When BaSrRu2O6 (Imm2) (+1% biaxial strain parallel to (001), zero out-of-plane strain) is calculated with DFT (PBE), the mean NN distance is 2.145 Å, the shortest Ba–neighbor distance in the first coordination shell is 2.664 Å and the longest Ba bond length in the first coordination shell is 3.040 Å.
When zinc difluoride (P4_2/mnm) (using the MgF2 cell parameters) is calculated with DFT (PBEsol), the mean NN distance is 1.973 Å and the avg. NN distance at the Zn site (6 neighbors) is 1.994 Å.
We ran DFT (PBEsol) on an ultrathin sheet of MnBiSbSe4 and found that its largest atomic spin magnetic moment is 4.103 μ_B.
When Mg3CdZn2O6 (P3m1) (+2% biaxial strain parallel to (0001), zero out-of-plane strain) is calculated with DFT (PBE), the mean NN distance is 2.031 Å, the shortest Cd–neighbor distance in the first coordination shell is 2.183 Å and the longest Cd bond length in the first coordination shell is 2.294 Å.
When lanthanum copper oxytelluride (P4/nmm) (shear strain of +2.25% between the [110] and [001] directions) is calculated with PET-OMAD-S (machine-learned potential), the strain-induced change in total energy is -1.366 meV per atom and the shearing stress (τ) is -0.449 GPa.
We ran DFT (PBE) on Sc2Te2Se (I-4m2) and found that its volume is 30.3 Å^3/atom.
We ran PBE+U on CsNaMnO3 (Cmcm) and found that its largest atomic spin magnetic moment is 3.000 μ_B.
We ran PBE+D3(BJ) on SiSe2 (Ibam) (-2.4% uniaxial strain along [001]) and found that its volume is 26.3 Å^3/atom. In the lab, unstrained SiSe2 (Ibam) shows a volume of 28.28 Å³/atom (diffraction).
We ran PBE0@PBE on zinc metasilicate (Ibam) (+2% biaxial strain parallel to (100), zero out-of-plane strain) and found that its calculated Eg^dir is 6.164 eV.
When Pb3CdSeTe3 (Pmmm) (-2.4% uniaxial strain parallel to [010]) is calculated with PET-OMat-S (machine-learned potential), the volume is 31.8 Å^3/atom.
When FeNi3AgAl3 (P4mm) is calculated with DFT (PBE), the formation energy is -0.39 eV per atom.
We ran GFN1-xTB (tight binding) on zinc-blende aluminium phosphide (F-43m) (+2.4% biaxial strain parallel to (110), zero out-of-plane strain) and found that its lowest zone-center optical phonon frequency (negative if imaginary) is 331.3 cm-1.
We ran PET-OMAD-S (machine-learned potential) on ScB5N6 (P-6m2) (remark: doubtful: it includes the strain energy of another functional's geometry) and found that its formation energy is -0.22 eV per atom.
We ran DFT (PBE) on BiCrO3 (P4mm) (at 6 GPa) (remark: doubtful) and found that its DOS near EF (about ±0.2 eV) is 0.069 states/eV per atom and its spin polarization around the Fermi energy is 80.67 %.
We ran DFT (PBE) on barium disilicate (C2/m) and found that its calculated E_gap is 3.33 eV.
When NbP (P-6m2) (+1.5% biaxial strain in the (0001) plane) is calculated with PET-MAD-S 1.6 (machine-learned potential), the volume is 16.3 Å^3/atom.